{"compound": "CdSe4Sn3", "space_group": "R-3m", "system": "neutral vacant Se site (VSe) (next to 3 Cd and 3 Sn), 32-atom supercell, elemental reference states", "method": "DFT-LDA", "remark": "doubtful: it includes the strain energy of another functional's geometry", "formation energy [eV]": 2.6}
{"compound": "Fe2Si", "space_group": "P-3m1", "system": "Pd dopant on a Fe site (PdFe) (next to 2 Fe and 6 Si), 1 out of 24", "method": "DFT (PBEsol)", "substitution energy E_sub [eV]": 0.6}
{"compound": "CaNi4Sn6", "space_group": "I-42m", "system": "(001) surface, 14.0 Å film", "method": "DFT (PBEsol)", "γ_surf [J m-2]": 0.6}
{"compound": "Ga2Mg", "space_group": "I4/mmm", "method": "PBEsol+D3(BJ)", "remark": "doubtful: it includes the strain energy of another functional's geometry", "enthalpy of formation [eV/atom]": -0.1, "experiment": "Ga2Mg (phase not stated): formation enthalpy = -27.72 kJ/mol (derived from measured fusion and liquid mixing enthalpies, fusion and mixing calorimetry)"}
{"compound": "VCo3", "system": "(0001) film, about 14 Å thick, with Ni for the outermost Co", "method": "DFT (PBEsol)", "density of states within about 0.2 eV of the Fermi energy [states/eV per atom]": 0.958}
{"compound": "CdP2Si", "space_group": "I-42d", "system": "Na dopant on a Cd site (NaCd), 1 out of 8", "method": "WC", "net spin magnetisation per cell [μB]": 0.938, "largest local magnetic moment (spin contribution) [μB]": 0.160}
{"compound": "Mg4O12Ti3Zr", "space_group": "P-1", "method": "rSCAN", "remark": "doubtful: it includes the strain energy of another functional's geometry", "mixing energy relative to MgTiO3 and MgZrO3 in the Pnma structure [meV/atom]": 9.859}
{"compound": "Cu4Ni4Pt", "space_group": "I4/mmm", "method": "r2SCAN meta-GGA", "average volume per atom [Å³/atom]": 11}
{"compound": "La2NiSn4", "space_group": "Amm2", "system": "(110) surface, 4.8 Å film", "method": "HSE12s", "density of states within about 0.2 eV of the Fermi energy [states/eV per atom]": 0.451}
{"compound": "Al2C5Hf2Ti2", "space_group": "R-3m", "system": "Si dopant on a C site (SiC) (5-fold site), 1 out of 15", "method": "DFT (PBEsol)", "remark": "doubtful: the cells may differ in a second way, such as a distortion that only some of them made, so their differences needn't come from the stated change", "substitution energy E_sub [eV]": 0.9}
{"compound": "Mg3CrN4", "space_group": "Pmn21", "method": "DFT (PBEsol)", "G_Hill [GPa]": 53.47, "VRH-averaged elastic modulus E [GPa]": 141.1, "Poisson's ratio (Voigt–Reuss–Hill average)": 0.319}
{"compound": "In7Ag", "space_group": "P-6m2", "method": "vdW-DF2", "calculated energy gap [eV]": 0.0}
{"compound": "Co2InY2", "space_group": "P4/mbm", "method": "DFT (PBEsol)", "calculated energy gap [eV]": 0.0}
{"compound": "CNNbTi", "space_group": "C2/m", "system": "(0 0 1)-oriented surface, slab thickness = 15.5 Å", "method": "vdW-DF3-opt1", "remark": "doubtful: it includes the strain energy of another functional's geometry", "γ_surf [J m-2]": 2.1}
{"compound": "ordered In0.6Al0.4Sb", "space_group": "I-4m2", "system": "(1 0 0)-oriented surface, slab thickness = 4.5 Å", "method": "r2SCAN meta-GGA", "calculated energy gap [eV]": 1.3}
{"compound": "LiNbO2", "space_group": "R3m", "system": "(11-20)-oriented surface, slab thickness = 10.1 Å", "method": "r2SCAN meta-GGA", "γ_surf [J m-2]": 2.4}
{"compound": "ordered Na0.25Li0.75N3", "space_group": "C2/m", "method": "DFT (PBEsol)", "remark": "doubtful: the cell isn't fully relaxed", "average volume per atom [Å³/atom]": 11}
{"compound": "Hf2InRh2", "space_group": "P4/mbm", "system": "(1 0 0)-oriented surface, slab thickness = 11.3 Å", "method": "r2SCAN meta-GGA", "nearest-neighbor distance averaged over all atoms [angstrom]": 2.713, "slab thickness d between the centres of the outermost atoms [angstrom]": 9.629, "closest atom–atom distance [angstrom]": 2.603}
{"compound": "Hf2SSe3", "space_group": "Pmn21", "system": "sheet, 3 layers", "method": "HISS", "calculated energy gap [eV]": 1.5, "experiment": "bulk Hf2SSe3 (alloy, P-3m1): band gap = 1.35 eV (300 K, optical absorption edge)"}
{"compound": "ordered Zr0.5Ti0.5Te2", "space_group": "P2/m", "system": "Na dopant on a Zr site (NaZr), 1 out of 4", "method": "DFT-LDA", "density of states within about 0.4 eV of the Fermi energy [states/eV per atom]": 0.457}
{"compound": "FePd3Au", "space_group": "C2/c", "system": "(001) surface, 4.5 Å film", "method": "MACE-MPA-0 (machine-learned potential)", "γ_surf [J m-2]": 1.2}
{"compound": "BaNb4O15Sr4", "space_group": "P3m1", "method": "N12", "remark": "doubtful: it includes the strain energy of another functional's geometry", "enthalpy of formation [eV/atom]": -2.9}
{"compound": "Ca3MnO6Zn", "space_group": "R-3c", "method": "TASK", "remark": "not the ground state", "largest local magnetic moment (spin contribution) [μB]": 3.020, "experiment": "ordered moment = 2.36 μB (for Mn, at 5 K, by neutron diffraction, on a powder)"}
{"compound": "Sc4SiTe3", "space_group": "P2/c", "system": "neutral Sc antisite on the Te site (ScTe) (site 2 of 3), supercell of 32 atoms", "method": "r2SCAN meta-GGA", "average outward displacement of the defect's nearest neighbors [angstrom]": 0.017, "largest displacement magnitude among host-lattice atoms [angstrom]": 0.685}
{"compound": "B4BaPt4", "space_group": "I4/m", "system": "(0 0 1)-oriented surface, slab thickness = 3.5 Å", "method": "r2SCAN meta-GGA", "γ_surf [J m-2]": 1.1}
{"compound": "AgGaSc", "system": "(100) surface slab, film thickness ca. 9 Å, Miller–Bravais indices {11-20} in the underlying hexagonal lattice", "method": "AM05", "density of states within about 0.2 eV of the Fermi energy [states/eV per atom]": 0.727}
{"compound": "Cu4GeLa2P2Sb", "space_group": "I212121", "method": "DFT-LDA", "remark": "doubtful: it includes the strain energy of another functional's geometry", "mixing energy relative to La2Cu4GeSb3 and La2Cu4GeP3 in the P-4m2 structure [meV/atom]": -1.142}
{"compound": "Ca3O6W", "space_group": "R-3", "system": "vanadium dopant on a W site (site 1 of 2), 1 out of 4", "method": "r²SCAN+D3(BJ)", "substitution energy E_sub [eV]": 2.7}
{"compound": "La5ScZn4", "system": "(110) surface slab, around 8 Å in thickness", "method": "HSE06 hybrid DFT", "density of states within about 0.2 eV of the Fermi energy [states/eV per atom]": 0.790}
{"compound": "Cu", "space_group": "C2/m", "system": "substitutional Pd (PdCu) (site 1 of 2), 1 out of 27", "method": "MACE-MPA-0 (machine-learned potential)", "substitution energy E_sub [eV]": -0.4}
{"compound": "Bi2FInO4", "space_group": "C2/m", "system": "(0 1 0)-oriented surface, slab thickness = 6.8 Å", "method": "DFT (PBEsol)", "electron affinity (EA) [eV]": 4.0}
{"compound": "Ta2NbV2N5", "space_group": "P3m1", "system": "neutral Nb-on-Ta antisite (site 2 of 2), 40-atom cell", "method": "r2SCAN meta-GGA", "average outward displacement of the defect's nearest neighbors [angstrom]": 0.011, "largest displacement magnitude among host-lattice atoms [angstrom]": 0.012}